rhombohedral AsGa4P2Sb (space group R3m), on the lattice of In4P2AsSb by GGA-PBE (remark: without LO-TO splitting) => highest phonon wavenumber at q = 0 (without LO–TO splitting) 260 cm-1
Sn2GeSiO8 (space group Cmmm), +1.2% uniaxial strain along [001] by r²SCAN => calculated band-gap energy 2.1 eV
orthorhombic O5WZr (space group Pmn21), +1.2% biaxial strain in the (010) plane by PET-OMAD-S (machine-learned potential) => E_strained − E_unstrained 4.283 meV per atom, mean in-plane normal stress in the tension-positive convention 3.893 GPa
orthorhombic Ni2Ru3 (space group Immm) by r²SCAN => density of states within about 0.2 eV of the Fermi energy 1.344 states/eV per atom
HMnO2 (space group P21/c), +3% uniaxial strain along [100] by DFT-LDA => V/N 7 Å3/atom; vs expt.: unstrained HMnO2 (Pnma): volume = 8.72 Å³/atom (diffraction)
trigonal AlGa2NP2 (space group P3m1), on the lattice of In2AlNP2 by MACE-MPA-0 (machine-learned potential) => stiffness matrix element C44 30.23 GPa
orthorhombic K3Nb2O9Ta (space group Amm2), +4.5% biaxial strain in the (100) plane by MACE-MPA-0 (machine-learned potential) => E_strained − E_unstrained 19.14 meV per atom, mean in-plane normal stress in the tension-positive convention 3.986 GPa
monoclinic B4CoFePt2 (space group Pm), -0.8% biaxial strain in the (100) plane by DFT-LDA (remark: doubtful: the average over energy may be far from the value at the Fermi level itself, and can even change the other way) => density of states within about 0.2 eV of the Fermi energy 0.233 states/eV per atom
orthorhombic As2In5PSb2 (space group Imm2), +3% biaxial strain in the (001) plane, other dimensions held by MACE-MPA-0+D3(BJ) (machine-learned potential) => E_strained − E_unstrained 17.55 meV per atom, mean in-plane normal stress in the tension-positive convention 2.908 GPa
wurtzite AlN (space group P63mc), -1.2% uniaxial strain along [0001] by GW (G₀W₀@PBE) => calculated lowest direct bandgap 5.637 eV; vs expt.: unstrained AlN (wurtzite, P63mc): band gap = 6.1 eV (0 K)
tetragonal C3Ge2Sn5 (space group I-4m2), at 3 GPa by GGA-PBE => V/N 20 Å3/atom
monoclinic CN2RuTa2 (space group Cm) by MACE-MPA-0 (machine-learned potential) => arithmetic mean of the Voigt and Reuss shear moduli 66.86 GPa, Young's modulus (Voigt–Reuss–Hill average) 180.1 GPa
CuAu-ordered Ga2PAs (space group P-4m2) by PET-OMat-S (machine-learned potential) => minimum optical phonon frequency ω_min at the Γ point (imaginary modes negative) 83.61 cm-1
antiperovskite CCo3Sn, -2.4% biaxial strain in the (001) plane by GGA-PBE => magnetic moment per atom 0.3 μ_B/atom
In4Al2PSb5 (space group P3m1) by r²SCAN => heat of formation -0.2 eV/atom
rhombohedral TiW4 (space group R-3m) by PET-OMat-S (machine-learned potential) => heat of formation -0.1 eV/atom
trigonal AsGaNSb (space group P3m1) by PET-OMat-S (machine-learned potential) => V/N 21 Å3/atom
orthorhombic Bi2CuNi5 (space group Amm2) by MACE-MPA-0 (machine-learned potential) => heat of formation 0.1 eV/atom
monoclinic Br2CuFV (space group P2/m) by DFT-LDA => heat of formation -1.1 eV/atom
wurtzite gallium phosphide (space group P63mc), -1.5% biaxial strain in the (0001) plane by GGA-PBE => out-of-plane strain ε_⊥ for the (0001) orientation 0.541 %
B3NP2 (space group Imm2), +2% biaxial strain in the (100) plane by GGA-PBEsol => hole effective mass m_h* harmonically averaged over directions 0.287 m_0, E_strained − E_unstrained 12.88 meV per atom, mean in-plane normal stress in the tension-positive convention 10.67 GPa
molybdenum disulphide, isolated sheet by revTPSS (remark: without LO-TO splitting) => highest phonon wavenumber at q = 0 (without LO–TO splitting) 469 cm-1
tetragonal Hf2O8TiZr (space group I-42m), -2% uniaxial strain along [110] by r²SCAN => hole effective mass m_h* harmonically averaged over directions 1.709 m_0, E_strained − E_unstrained -0.656 meV per atom, uniaxial stress (tension positive) 0.246 GPa
trigonal ordered Sn0.375Ge0.625 (space group P3m1), -1% uniaxial strain along [1-100] by GFN1-xTB (tight binding) => V/N 27 Å3/atom
rock-salt chromium nitride (space group Fm-3m) by GGA-PBEsol (remark: not the ground state) => V/N 8 Å3/atom; vs expt.: volume = 8.92 Å³/atom (diffraction)
4H-silicon carbide (space group P63mc) by r²SCAN => cell length a 3.077 Å, lattice constant c 10.07 Å, crystallographic density D_x 3.225 g/cm^3, average nearest-neighbour interatomic distance 1.884 Å; vs expt.: a = 3.07, c = 10.1 Å (4H, 300 K), density = 3.2 g/cm³ (4H)
omega-niobium by GGA-PBEsol => average Fermi velocity 4.620 10⁵ m/s
orthorhombic Mo2Si6W (space group C222), -2% uniaxial strain along [100] by GGA-PBEsol => E_strained − E_unstrained 6.861 meV per atom, uniaxial stress (tension positive) -8.449 GPa
rhombohedral B2MgO6Zr (space group R-3), -0.75% biaxial strain in the (0001) plane by GGA-PBEsol => hole effective mass m_h* harmonically averaged over directions 2.268 m_0, E_strained − E_unstrained 1.299 meV per atom, mean in-plane normal stress in the tension-positive convention -2.526 GPa
W3MoS8 (space group Imm2) by r2SCAN+rVV10 => calculated lowest direct bandgap 1.653 eV; vs expt.: Mo0.25W0.75S2 (alloy, P63/mmc): band gap = 2.27 eV (1 layer, 300 K, scanning tunnelling spectroscopy)
HgAgBrI (space group P3m1), at 6 GPa by DFT-LDA (remark: doubtful) => density of states within about 0.4 eV of the Fermi energy 0.541 states/eV per atom
tetragonal GeSc2Te4 (space group I-4m2) by GGA-PBEsol => V/N 28 Å3/atom